Computed values

PbPtSbO₆ in P312 | hybrid DFT (HSE06) (remark: without LO-TO splitting) | highest-frequency Γ mode without LO–TO splitting: 639 cm⁻¹
lithium yttrium sulfide (LiYS₂) in R3m | PET-OMat-S (machine-learned potential) | formation enthalpy: -1.81 eV atom⁻¹
VSn intermetallic in I4/mmm | DFT (PBEsol) | mean atomic volume: 18.6 Å³/atom
monoclinic arsenic tritelluride, +1% equibiaxial strain in (001) | PET-MAD-S 1.6+D3(BJ) (machine-learned potential) | mean atomic volume: 29.6 Å³/atom [experimental value: unstrained As2Te3 (C2/m): volume 28.25 Å³/atom (diffraction)]
magnesium cadmium selenide (MgCd₄Se₅) in I-4m2 | WC | mean atomic volume: 28.0 Å³/atom
potassium indium tantalum selenide (KIn₂TaSe₄) in I-42m | DFT-LDA | hole effective mass (harmonic mean over directions): 0.432 m₀
Ca4TeSeF4 in Cmmm, +3% biaxial strain in the (001) plane | PET-OMAD-S (machine-learned potential) | wavenumber of the lowest-lying optical phonon at the Brillouin zone centre (negative if imaginary): -106.0 cm⁻¹
Sb₂O₂S in P2₁/m | SCAN+rVV10 | formation enthalpy: -0.97 eV atom⁻¹
Co₄PtAl₅ intermetallic in P4/mmm | optB88-vdW | N(E) within ~0.2 eV of EF: 0.355 states/eV per atom
Co₃Ni intermetallic in Pm-3m, under an applied pressure of 4.5 GPa | DFT (r2SCAN) (remark: without LO-TO splitting) | highest-frequency Γ mode without LO–TO splitting: 272 cm⁻¹
hafnium zirconium titanium sulfide (HfZrTi₂S₈) in P3m1, under uniaxial strain of -3% in the [11-20] direction | MACE-MPA-0+D3(BJ) (machine-learned potential) | strain energy: 8.539 meV atom⁻¹ | uniaxial tensile stress (negative in compression): -4.500 GPa
V in Im-3m | DFT (PBEsol) | EPC constant λ: 1.579 | 300 K electron mean free path: 1.597 nm [experimental value: electron–phonon coupling constant 0.6 (empirical, from tunnelling or Tc measurements)]
barium strontium telluride (Ba₄SrTe₅) in I4/mmm | vdW-DF2 | hole effective mass (harmonic mean over directions): 0.416 m₀
Hg₄MgSe₄Te in I-4m2, +3.6% equibiaxial strain in (001) | HISS+SOC | computed bandgap energy: 0.44 eV
Ta₇In intermetallic in Fm-3m, in the Zr₇In lattice | DFT-LDA (remark: doubtful: the average over energy may be far from the value at the Fermi level itself, and can even change the other way) | N(E) within ~0.2 eV of EF: 1.435 states/eV per atom
MgTe in Fm-3m, at 1 GPa | DFT (PBEsol) | computed bandgap energy: 0.38 eV [experimental value: MgTe (zincblende, F-43m) at ambient pressure: band gap 3.4 eV (direct, low temperature)]
Ti₃Sn intermetallic in Pm-3n | hybrid DFT (HSE06) | N(E) within ~0.2 eV of EF: 1.246 states/eV per atom
YSi₂TaSe₈ in I-4m2 | MS0 | formation enthalpy: -0.63 eV atom⁻¹
scandium indium lead chloride (ScInPbCl₆) in P312, in the ScInPbBr₆ lattice | rSCAN | computed minimum direct band gap: 3.985 eV
PSeCl in P3m1 | DFT-LDA (remark: without LO-TO splitting) | highest-frequency Γ mode without LO–TO splitting: 392 cm⁻¹
In₇As₃Sb₄ in R3m | PET-MAD-S 1.6+D3(BJ) (machine-learned potential) | wavenumber of the lowest-lying optical phonon at the Brillouin zone centre (negative if imaginary): 21.65 cm⁻¹ | lattice thermal conductivity (κxx + κyy + κzz)/3 at 300 K: 9.646 W m⁻¹ K⁻¹ | 300 K lattice thermal conductivity (LTC) transverse to the c axis: 9.962 W m⁻¹ K⁻¹ | lattice thermal conductivity parallel to c (300 K): 9.014 W m⁻¹ K⁻¹ | κl,avg (300 K, no isotope scattering): 9.679 W m⁻¹ K⁻¹
VIr intermetallic in I4₁/amd | DFT (r2SCAN) | N(E) within ~0.2 eV of EF: 0.877 states/eV per atom | Fermi velocity averaged over the Fermi surface: 3.291 10⁵ m/s | polarization-averaged intraband plasma energy: 5.157 eV | in-plane Drude plasma frequency: 5.253 eV | Drude plasma frequency for light polarized along c: 4.960 eV | orientationally averaged ρλ figure of merit: 8.585 10⁻¹⁶ Ω m²
Ga₄Se₇S in P1 | GLLB-SC | me*: 0.26 m₀
scandium gallium aluminum nitride (Sc₂Ga₂AlN₅) in R3m | hybrid DFT (HSE06) | computed bandgap energy: 3.59 eV